Calculated properties

formula & symmetry & system & theory & remark & result & observed \\
\hline
CdCl2-type CoCl₂ & - & uniaxially strained by +0.8% along [112̄0] & LDA+U & - & max. atomic spin moment ms 2.692 μB & unstrained CoCl2 (rhombohedral, R-3m): ordered moment = 3.1 μB (for Co, neutron diffraction) \\
lithium iron fluoride Li₃FeF₆ & R3̄ & - & r²SCAN & - & max. atomic spin moment ms 4.290 μB & - \\
lithium barium manganese fluoride LiBaMnF₆ & Cc & - & PBE+U & - & max. atomic spin moment ms 3.820 μB & - \\
strontium rhodium cobalt silicide Sr₅Rh₁₀Co₄Si₁₀ & Fmmm & - & GGA-PBE & - & max. atomic spin moment ms 0.000 μB & - \\
Nd2MnO4 & I4/mmm & - & r²SCAN & doubtful: differences from other cells or methods may come from unequal k-meshes, smearings or other settings & max. atomic spin moment ms 3.587 μB & - \\
calcite-type NiCO₃ & - & - & PBE0 & not the ground state & max. atomic spin moment ms 1.752 μB & ordered moment = 1.9 μB (for Ni, at 4.5 K, by neutron diffraction, on a powder) \\
Sr-Cr-In compound SrCrIn₄ & Cmcm & - & GGA-PBE & - & max. atomic spin moment ms 3.520 μB & - \\
Sr4RuIrO8 & C2/m & -3% biaxial strain in the (010) plane, other dimensions held & GGA-PBEsol & doubtful & max. atomic spin moment ms 0.104 μB; E_strained − E_unstrained 28.40 meV atom⁻¹ & - \\
iron fluoride FeF₃ & Pm3̄m & -0.8% equibiaxial strain in (001) & GGA-PBEsol & - & max. atomic spin moment ms 3.885 μB; E_strained − E_unstrained 1.871 meV atom⁻¹; average in-plane stress (tensile positive) -2.355 GPa & unstrained FeF3 (Fd-3m): ordered moment = 3.32 μB (for Fe, by neutron scattering) \\
calcium lutetium nickel oxide Ca₃LuNiO₆ & R3̄c & - & r²SCAN & - & max. atomic spin moment ms 0.990 μB & - \\
manganese chromium vanadium oxide Mn₅Cr₆VO₁₆ & P1 & - & r²SCAN & - & max. atomic spin moment ms 4.450 μB & - \\
rhombohedral FeBiO₃ & - & uniaxially strained by -1% along [11̄00] & GGA-PBEsol & - & max. atomic spin moment ms 3.606 μB; E_strained − E_unstrained 0.443 meV atom⁻¹; axial stress under uniaxial loading (tensile positive) -1.097 GPa & FeBiO3 (R3c): ordered moment = 3.9 μB (for Fe, give or take 0.2, including the spin that spreads onto neighbouring oxygen, at 5 K, by inelastic neutron scattering, on a single crystal) \\